Crystal; Symmetry; Case; Functional; Result; measured
W3Mo2N5; Cm; -1% biaxial strain in the (100) plane; r2SCAN meta-GGA; "cell parameter a 7.630 Å; b lattice parameter 2.830 Å; lattice parameter c 9.858 Å; D_calc 13.44 g/cm3; average nearest-neighbor distance ⟨dNN⟩ 2.138 Å; shortest bond length from N to its first coordination sphere 2.117 Å"; -
Ba3CdTa2O9; P-3m1; +1.5% biaxial strain in the (0001) plane; DFT (PBE); "cell parameter a 6.040 Å; lattice parameter c 7.276 Å; D_calc 7.443 g/cm3; average nearest-neighbor distance ⟨dNN⟩ 2.209 Å; shortest bond length from Ba to its first coordination sphere 2.952 Å; distance from barium to the furthest atom in its first coordination sphere 3.026 Å"; unstrained Ba3CdTa2O9 (P-3m1): a = 5.88, c = 7.21 Å (powder XRD)
ordered Cd0.75Zn0.25Se; Pm; -; r2SCAN meta-GGA; "cell parameter a 6.964 Å; b lattice parameter 4.239 Å; lattice parameter c 7.390 Å; D_calc 5.469 g/cm3; average nearest-neighbor distance ⟨dNN⟩ 2.557 Å; lattice parameter β (conventional cell) 90.07 degrees"; -
MoReS2Se2; P-6m2; under biaxial strain of -0.8% in the (0001) plane; PBE+D3(BJ); "cell parameter a 3.128 Å; lattice parameter c 12.62 Å; D_calc 7.832 g/cm3; average nearest-neighbor distance ⟨dNN⟩ 2.467 Å; shortest bond length from Se to its first coordination sphere 2.537 Å; distance from selenium to the furthest atom in its first coordination sphere 2.537 Å"; -
Heusler FeCo2Ge; Fm-3m; at 7.5 GPa; DFT (PBE); "cell parameter a 5.664 Å; D_calc 9.003 g/cm3; average nearest-neighbor distance ⟨dNN⟩ 2.453 Å; shortest bond length from Ge to its first coordination sphere 2.453 Å; distance from germanium to the furthest atom in its first coordination sphere 2.453 Å; volume change -3.662 %"; FeCo2Ge (Fm-3m) at ambient pressure: a = 5.743 Å
Co2PdNiGe4; Pm; under uniaxial strain of -1% in the [010] direction; DFT (PBEsol); "cell parameter a 5.357 Å; b lattice parameter 3.369 Å; lattice parameter c 6.014 Å; D_calc 8.774 g/cm3; average nearest-neighbor distance ⟨dNN⟩ 2.344 Å; shortest bond length from Ni to its first coordination sphere 2.362 Å"; -
TaNbAsP; Imm2; -1.5% uniaxial strain along [100]; DFT (PBEsol); "cell parameter a 3.311 Å; b lattice parameter 3.409 Å; lattice parameter c 11.51 Å; D_calc 9.710 g/cm3; average nearest-neighbor distance ⟨dNN⟩ 2.533 Å; shortest bond length from P to its first coordination sphere 2.505 Å"; -
Hf3ZrO8; Cmmm; -; DFT (PBEsol); "cell parameter a 7.116 Å; b lattice parameter 10.06 Å; lattice parameter c 3.558 Å; D_calc 9.837 g/cm3; average nearest-neighbor distance ⟨dNN⟩ 2.174 Å"; -